Band gap: theory against experiment

CeIrSn (P-62m)
- calculated, r²SCAN: 0.00 eV
- lab: 0 eV (a metal, no gap)

SnI2O6F2 (P21)
- calculated, HSE06+D3: 5.01 eV
- calculated, r2SCAN+SOC: 4.04 eV
- calculated, rVV10: 3.07 eV
- calculated, HSE: 4.97 eV
- calculated, r2SCAN+D3(BJ): 4.03 eV
- lab: 4.08 eV

Ba2YInSe5 (Cmc21)
- calculated, DFT-LDA: 1.01 eV
- calculated, HSE: 2.04 eV
- calculated, GW (G₀W₀@r2SCAN): 2.52 eV
- calculated, r²SCAN: 1.62 eV
- calculated, GGA-PBE: 1.18 eV
- lab: 2.31 eV (powder, diffuse reflectance)

BaPtP (P213)
- calculated, r²SCAN: 0.00 eV
- calculated, vdW-DF-C09: 0.00 eV
- calculated, r2SCAN+rVV10: 0.00 eV
- calculated, GGA-PBEsol: 0.00 eV
- calculated, GGA-PBE: 0.00 eV
- lab: 0 eV (a metal, no gap)

Tl2Hg3Se4 (C2/c)
- calculated, r²SCAN: 1.49 eV
- calculated, HSE: 1.80 eV
- calculated, mBJ: 1.62 eV
- calculated, PBE0: 2.67 eV
- calculated, DFT-LDA: 0.74 eV
- lab: 1.57 eV (optical gap, at an unstated temperature)

HgIn (R-3m)
- calculated, r²SCAN: 0.00 eV
- calculated, GGA-PBE: 0.00 eV
- calculated, DFT-LDA: 0.00 eV
- calculated, rSCAN: 0.00 eV
- calculated, RPBE+D3: 0.00 eV
- lab: 0 eV (a metal, no gap)

Heusler Ni2HfAl (Fm-3m)
- calculated, r²SCAN: 0.00 eV
- calculated, GGA-PBEsol: 0.00 eV
- calculated, vdW-DF-cx: 0.00 eV
- calculated, HSE: 0.00 eV
- calculated, vdW-DF3-opt1: 0.00 eV
- lab: 0 eV (a metal, no gap)

ScNiSb (F-43m)
- calculated, HSE: 0.60 eV
- calculated, r²SCAN: 0.19 eV
- lab: 0.38 eV (Arrhenius fit of resistivity)

spinel ZnCr2Se4
- calculated, GGA-PBEsol: 0.00 eV
- calculated, r²SCAN: 0.68 eV
- calculated, HSE: 1.17 eV
- calculated, MS2: 0.45 eV
- calculated, GGA-PBE: 0.10 eV
- lab: 1.3 eV (295 K, optical)
- lab: 1.28 eV (optical gap, spinel, optical measurement)

Rb2TeBr6 (Fm-3m)
- calculated, HSE03: 2.16 eV
- calculated, DFT-LDA: 1.58 eV
- calculated, GW (G₀W₀@PBE): 2.73 eV
- calculated, r²SCAN: 2.14 eV
- lab: 2.07 eV (optical gap, powder, UV-visible absorption edge)
- lab: 2.19 eV (experimental optical value tabulated in a review)
- lab: 2.0 eV (optical gap, 300 K, diffuse reflectance)

BaZnGeSe4 (Ama2)
- calculated, DD-RSH-CAM with spin-orbit coupling: 2.98 eV
- calculated, r2SCAN+rVV10: 1.82 eV
- calculated, r²SCAN: 1.83 eV
- calculated, HSE: 2.43 eV
- lab: 2.46 eV (powder)

Ba3Cu2In2O5Se2 (I4/mmm)
- calculated, HSE: 0.98 eV
- calculated, r²SCAN: 0.26 eV
- lab: 1.32 eV (powder, diffuse reflectance)